Calculated properties

BSi2As in I-42d, -0.5% biaxial strain in the (100) plane by HSE06 hybrid DFT => computed E_gap 0.57 eV
Nb6Mo5W in Imm2 by HSE06 hybrid DFT => computed E_gap 0.00 eV
Pb3CdS2Se2 in R3m, +1.2% [11-20]/[1-100] shear strain by SG4 => computed E_gap 0.36 eV
HfNbP2 in R3m by HSE06 hybrid DFT => computed E_gap 0.00 eV
Sc6BiSbPS3 in C2 by WC => computed E_gap 0.00 eV
LiO in C2/m, at 3 GPa by SCAN+rVV10 => computed E_gap 3.25 eV; vs expt.: LiO (P63/mmc) at ambient pressure: optical gap 3.0 eV (powder, 295 K, UV/Vis diffuse reflectance)
TiTaGaC in P-3m1, +1.5% biaxial strain in the (0001) plane by HSE06 hybrid DFT => computed E_gap 0.00 eV
Ta5Cu in C2/m by DFT (PBEsol) => computed E_gap 0.00 eV
PdPt5 in C2/m by DFT-LDA => computed E_gap 0.00 eV
BaSn2S3 in C2/c by DD-RSH-CAM => computed E_gap 2.44 eV
Ga5PAsSb3 in R3m by PBE0 => computed E_gap 0.64 eV
Cs2O8IBr in I-4m2 by r2SCAN meta-GGA => computed E_gap 3.34 eV
cubic LaH2, (110) in-plane biaxial strain of +3%, no out-of-plane cell relaxation by HISS => computed E_gap 0.00 eV; vs expt.: unstrained LaH2 (Fm-3m): band gap 0 eV (metallic, no gap)
NbWTiC3 in Amm2 by HISS => computed E_gap 0.00 eV
Ga2O3 in R-3, at 9 GPa by HSE06 hybrid DFT => computed E_gap 5.03 eV; vs expt.: Ga2O3 (β, monoclinic) at ambient pressure: band gap 4.8 eV (approximate)
CoNiB2 in Amm2, at 8 GPa by HSE06 hybrid DFT => computed E_gap 0.00 eV
SrCdO2 in R-3m by PBE0 => computed E_gap 3.81 eV
ZrIrSb in F-43m, -2.4% biaxial strain in the (001) plane by HSE03 => computed E_gap 1.79 eV; vs expt.: unstrained ZrIrSb (F-43m): optical gap 1.9 eV (diffuse reflectance)
WAl5 in R32, +2.4% uniaxial strain along [1-100] by HISS => computed E_gap 0.00 eV
ordered AlP0.5As0.5 in P3m1, uniaxially strained by -1.5% along [0001] by DFT-LDA => computed E_gap 1.54 eV
chalcopyrite ZnGeP2 in I-42d, -0.5% biaxial strain in the (001) plane by r2SCAN meta-GGA => computed E_gap 1.44 eV; vs expt.: unstrained ZnGeP2 (chalcopyrite, I-42d): band gap 2.2 eV (0 K, direct)
Y2Fe4Si3Ge in Amm2 by HISS+SOC => computed E_gap 0.00 eV
SrMn2As2 in P-3m1 by HISS (remark: not the ground state; doubtful: it relaxed to a cell whose proportions differ from the given one's by over 8%) => computed E_gap 0.56 eV
RhPd5 in P4/mmm by rev-vdW-DF2 => computed E_gap 0.00 eV
NiBiIn4 in P4/mmm by rev-vdW-DF2 => computed E_gap 0.00 eV
Ca2Y4SO7 in R3m by GW (G0W0@r2SCAN) => computed E_gap 5.50 eV
ordered Ga2Te1.5Se1.5 in P1 by HSE06 hybrid DFT => computed E_gap 2.05 eV
SrScGa in P4/nmm by HSE06 hybrid DFT => computed E_gap 0.29 eV
In3As2 in R-3m by HSE06 hybrid DFT => computed E_gap 0.00 eV
VRu3 in P6_3/mmc by DFT-LDA => computed E_gap 0.00 eV
Mg3P2 in P-3m1 by DFT (PBEsol) => computed E_gap 1.11 eV; vs expt.: Mg3P2 (Ia-3): band gap 1.6 eV (approximate value)
Hf2CrN in P63/mmc by OFR2 (remark: not the ground state) => computed E_gap 0.00 eV